According to r2SCAN, triclinic MgZr(PO4)2·4H2O (P-1) has a calculated direct band gap of 5.15 eV.
At the r2SCAN level, tetragonal Sc3Pd2Cu (P4/mmm) shows a compression modulus of 112 GPa.
At the r2SCAN level, Mg6Pd5Bi (Immm) shows a DOS(E_F) (with SOC) of 0.30 per eV per atom.
Experiment gives HfO2 (phase not stated) a cohesive energy of 7.815 eV per atom (heats of formation). At the r2SCAN level, orthorhombic hafnium oxide (HfO2) (P2_12_12) shows a SOC-corrected cohesive energy of 7.62 eV/atom.
According to r²SCAN+rVV10, monoclinic CsBaMnS4 (P2_1/m) has a convex hull distance ΔE_hull of 61 meV atom⁻¹, a crystal binding energy relative to isolated atoms of 4.05 eV/atom and a calculated density of 3.74 g/cm3.
According to r²SCAN+rVV10, orthorhombic LaMnInSe3 (Pnma) has a magnetic moment of 0.00 μB per atom.
At the r2SCAN level, orthorhombic GeB4O7 (Pmn2_1) shows a K/μ of 1.09, a speed of sound (longitudinal) of 8.99 km/s, a shear wave velocity of 5.77 km/s, a mean sound speed of 6.34 km/s, a T_Debye of 933 K and a minimum phonon thermal conductivity of 2.8 W/m·K.
At the r2SCAN level, La2Mg2Zn15 (R-3m) shows a ratio of absorption cross-section to particle volume for a small sphere suspended in water at wavelengths of 400 to 700 nm of 11 μm²/μm³ and a ratio of absorption cross-section to particle volume for a small sphere suspended in water at wavelengths of 700 to 1350 nm of 3.2 μm²/μm³.
At the r²SCAN+rVV10 level, trigonal Rb2KBi2Cl9 (P321) shows an atomic volume of 32.1 Å^3/atom.
At the r²SCAN with spin–orbit coupling level, triclinic C16H10F10KNO (P-1) shows a valence-band spin-splitting energy of 0.00 meV, a coefficient α of the SOC-induced valence-band spin splitting of 0.00 eV Å, a spin-orbit-induced spin splitting in the conduction band of 0.00 meV and a spin-splitting coefficient α for conduction electrons of 0.00 eV Å.
As measured, AlF3 (R-3c) has a bulk modulus of 53.06 GPa (powder, 295 K, diamond-anvil X-ray diffraction). At the r2SCAN level, cubic aluminum fluoride (AlF3) (Pm-3m) shows a linear pressure coefficient of E_g of 53.7 meV/GPa, a calculated ∂E_g/∂(ln V) of -7.33 eV, a calculated volume deformation potential of the minimum direct band gap of -8.25 eV and a bulk modulus (K) of 136 GPa.
According to r2SCAN, orthorhombic Sr3Zn3In (Cmcm) has an ε_2^inter(0.5 eV) of 70, an ε_2^inter(0.75 eV) of 58, an ε_2^inter(1 eV) of 41, an ε_2^inter(1.25 eV) of 27, an ε_2^inter(1.5 eV) of 24 and an ε_2^inter(2 eV) of 12.